formula & space group & system & theory & remark & highest zone-center phonon frequency [cm-1] & experimental value \\
\hline
CuIn$_2$AsTe$_2$ & I-4m2 & - & DFT-PBEsol & without LO-TO splitting & 207 & - \\
cadmium sulfide (CdS) & P3$_1$21 & - & DFT-PBEsol & doubtful: the cell's symmetry or starting geometry may have kept it from a lower structure; without LO-TO splitting & 294 & CdS (F-43m): highest zone-centre phonon = 246 cm⁻¹ (film, 4.1 nm, 100 K, in situ resonant Raman) \\
RbCrS$_2$ & R3m & +2% (10-10) biaxial strain, out-of-plane dimension fixed & DFT-r2SCAN & without LO-TO splitting & 323 & - \\
ordered Cd$_{0.5}$Hg$_{0.25}$Zn$_{0.25}$Se$_{0.75}$S$_{0.25}$ & Pmm2 & -1.2% isotropic strain within the (001) plane & DFT-r2SCAN & without LO-TO splitting & 269 & - \\